We ran vdW-DF2 on the point defect V(Hf)[0] (next to 6 C) in C3 Hf6 N4 Zr1 (No. 12) (periodic cell with 42 atoms) and found that its density of states within about 0.4 eV of the Fermi energy is 0.246 states/eV per atom.

When a neutral N interstitial in ZrWN (P4/nmm) (24-atom cell) is calculated with DFT (PBEsol), the density of states within about 0.4 eV of the Fermi energy is 0.691 states/eV per atom.

When Rh5 Si1 Zr1 (No. 123) is calculated with HSE12, the density of states within about 0.4 eV of the Fermi energy is 0.475 states/eV per atom.

We ran DFT-LDA on Cu2 In3 (No. 164) and found that its density of states within about 0.4 eV of the Fermi energy is 0.341 states/eV per atom.

When Bi1 Sb1 Sn1 Zn1 (No. 9) is calculated with SG4, the density of states within about 0.4 eV of the Fermi energy is 0.099 states/eV per atom.

We ran hybrid DFT (HSE06) on tetragonal ZnV2O4 and found that its density of states within about 0.4 eV of the Fermi energy is 0.001 states/eV per atom and its max. atomic spin moment m_s is 1.621 μB. Measurements on it find an ordered moment of 0.65 μB (for V, 1.8 K, neutron powder diffraction).

We ran DFT (r2SCAN) on Ta substituting for Pd in TiPd2 (I4/mmm) (1 in 18) and found that its density of states within about 0.4 eV of the Fermi energy is 0.668 states/eV per atom.

When the point defect V(W)[0] in Mo5 Ta1 W2 (No. 139) (periodic cell with 32 atoms) is calculated with r²SCAN+SOC, the density of states within about 0.4 eV of the Fermi energy is 0.562 states/eV per atom.